Computed values

- CaSiF₆·2H₂O [P2₁/c]: HSE06 calculated minimum direct band gap 8.98 eV, calculated band-gap energy (incl. SOC) 8.95 eV
- Fe2VSe4 [Cm]: HSE06 calculated minimum direct band gap 0.78 eV
- Rb₃La₂NpS₆ [C2/m]: HSE06 calculated minimum direct band gap 2.15 eV
- Rb₄ClF₃ [Cmmm]: HSE06 calculated minimum direct band gap 6.68 eV, calculated band-gap energy (incl. SOC) 6.66 eV
- SrZnSbH [P4/nmm]: HSE06 calculated minimum direct band gap 0.40 eV, calculated band-gap energy (incl. SOC) 0.17 eV, calculated minimum vertical band gap in the presence of SOC 0.17 eV
- K₄CoP₂S₈ [P1̄]: HSE06 calculated minimum direct band gap 3.07 eV
- MnSO₄ [F4̄3m]: HSE06 calculated minimum direct band gap 6.06 eV
- Sc₂Te₂S₂O₁₃ [P1̄]: HSE06 calculated minimum direct band gap 5.20 eV, calculated band-gap energy (incl. SOC) 5.13 eV, calculated minimum vertical band gap in the presence of SOC 5.15 eV
- GdTbAg₂S₄ [Cmm2]: r2SCAN (remark: 4f levels left out) calculated minimum direct band gap 1.65 eV
- RbSb(SO₄)F₂ [Pna2₁]: HSE06 calculated minimum direct band gap 6.41 eV, calculated band-gap energy (incl. SOC) 6.13 eV, calculated minimum vertical band gap in the presence of SOC 6.30 eV
- BaCa6V4O17 [R-3m]: HSE06 calculated minimum direct band gap 4.08 eV, calculated band-gap energy (incl. SOC) 4.07 eV
- Li₂RuF₆ [P4₂/mnm]: HSE06 calculated minimum direct band gap 2.69 eV
- Na3U4O12 [R-3]: HSE06 calculated minimum direct band gap 2.91 eV
- Na2Sr5Cl12 [C2/m]: r2SCAN+rVV10 calculated minimum direct band gap 5.31 eV
- scheelite-type YVO₄ [I4₁/a]: GW (G0W0 from r2SCAN) calculated minimum direct band gap 4.80 eV, Z factor at the valence band edge 0.74, quasiparticle renormalization factor Z at the CBM 0.74, calculated band-gap energy (incl. SOC) 4.80 eV, calculated minimum vertical band gap in the presence of SOC 4.80 eV; vs measured: YVO4 (I41/amd): band gap 3.7 eV (host lattice of activated phosphor), optical gap 3.7 eV (powder, 295 K, inflection point of the photoluminescence excitation edge)
- C₁₃H₁₃N₅O₆ [P1̄]: HSE06 calculated minimum direct band gap 3.12 eV, calculated band-gap energy (incl. SOC) 3.07 eV
- ordered Mg₀.₅Zn₀.₅Se [I4̄2d]: HSE06 calculated minimum direct band gap 3.06 eV, calculated band-gap energy (incl. SOC) 2.93 eV, calculated minimum vertical band gap in the presence of SOC 2.93 eV
- TlPdAuCl₆ [Cm]: HSE06 calculated minimum direct band gap 1.37 eV, calculated band-gap energy (incl. SOC) 1.40 eV, calculated minimum vertical band gap in the presence of SOC 1.43 eV
- C₁₁H₁₃NO₃S [P1̄]: HSE06 calculated minimum direct band gap 4.62 eV, calculated band-gap energy (incl. SOC) 4.59 eV
- Y5Ir2O12 [C2/m]: r2SCAN calculated minimum direct band gap 0.26 eV
- SnH₆C₂OSF₂ [P1̄]: HSE06 calculated minimum direct band gap 5.49 eV, calculated band-gap energy (incl. SOC) 5.07 eV, calculated minimum vertical band gap in the presence of SOC 5.46 eV
- VO₂(M2) [C2/m]: GW (G0W0 from HSE06) calculated minimum direct band gap 2.06 eV, calculated band-gap energy (incl. SOC) 1.75 eV, separation of the spin-resolved valence band edges Ev↑ and Ev↓ 0.79 eV, abs(E_CBM↑ − E_CBM↓) 0.72 eV, Z factor at the valence band edge 0.73, quasiparticle renormalization factor Z at the CBM 0.73; vs measured: band gap 0.6 eV (give or take 0.1, in a phase that strain holds, at an unstated temperature, by infrared spectroscopy and ellipsometry, on a twinned crystal)
- Ag₂RhF₆ [P2₁/c]: HSE06 calculated minimum direct band gap 0.73 eV
- KMgP [P4/nmm]: HSE06 calculated minimum direct band gap 2.54 eV, calculated band-gap energy (incl. SOC) 2.49 eV